Simulation summary

1. Sr2Cu2TiSe5 [C2/m]: r2SCAN meta-GGA volume per atom 22.9 A^3/atom
2. tetragonal BaAu<sub>2</sub>Al<sub>2</sub> [P4/nmm], at 0.5 GPa: PET-MAD-S 1.6 (machine-learned potential) volume per atom 22.5 A^3/atom
3. monoclinic Hf<sub>2</sub>Ti<sub>4</sub>PdSb [Pm]: DFT (PBEsol) volume per atom 17.6 A^3/atom
4. trigonal ordered Cd<sub>0.5</sub>Zn<sub>0.5</sub>Se [P3m1], -2.4% biaxial strain in the (0001) plane: DFT (PBEsol) volume per atom 24.5 A^3/atom
5. tetragonal MnInAl<sub>2</sub> [I4/mmm]: HSE06 hybrid DFT (remark: doubtful) volume per atom 18.3 A^3/atom
6. triclinic Sc<sub>2</sub>Ta<sub>2</sub>BC<sub>2</sub> [P1]: SevenNet-0 (machine-learned potential) volume per atom 14.2 A^3/atom
7. monoclinic Ru<sub>4</sub>NiAl<sub>5</sub> [C2/m], -3% uniaxial strain along [010]: r²SCAN+rVV10 volume per atom 12.7 A^3/atom
8. tetragonal LiIn<sub>3</sub>P<sub>2</sub>Te<sub>2</sub> [P-4m2]: r2SCAN meta-GGA volume per atom 29.1 A^3/atom
9. monoclinic CoCuO<sub>3</sub> [C2/m]: CHGNet 0.3.0 (machine-learned potential) volume per atom 10.0 A^3/atom
10. brookite (titania), +0.75% uniaxial strain along [100]: r2SCAN meta-GGA volume per atom 10.8 A^3/atom [experimental value: unstrained TiO2 (Pbca): volume = 10.72 Å³/atom (diffraction)]
11. orthorhombic PdPt<sub>5</sub>Ge<sub>3</sub> [Amm2]: HSE06 hybrid DFT volume per atom 15.3 A^3/atom
12. Co3Ni2 [P-3m1]: PET-OMat-S (machine-learned potential) volume per atom 10.8 A^3/atom